tetragonal Fe2Co5Ni intermetallic [P4/mmm, tetragonal] by PW91 -> magnetic moment 1.7 μB per atom
orthorhombic ordered Si0.5Ge0.5 [Imm2, orthorhombic], -2.25% (100) biaxial strain by Tersoff (force field) -> average volume per atom 21 Å³ per atom
trigonal ordered Ge0.625Sn0.375 [P3m1, trigonal] by DFT (PBE) -> a-axis lattice constant 4.309 angstrom, length of lattice vector c 14.12 angstrom, crystal density 5.261 g/cm^3, average nearest-neighbor distance 2.583 angstrom, smallest first-neighbour distance of tin 2.656 angstrom, longest Sn bond length in the first coordination shell 2.880 angstrom
monoclinic ordered Ga1.5Al0.5O3 [Cm, monoclinic], -1.2% uniaxial strain parallel to [010] by DFT (PBE) -> calculated minimum vertical band gap 2.634 eV [experiment: Ga1.5Al0.5O3 (alloy, monoclinic beta, C2/m): band gap 5.15 eV (film, XPS energy loss onset)]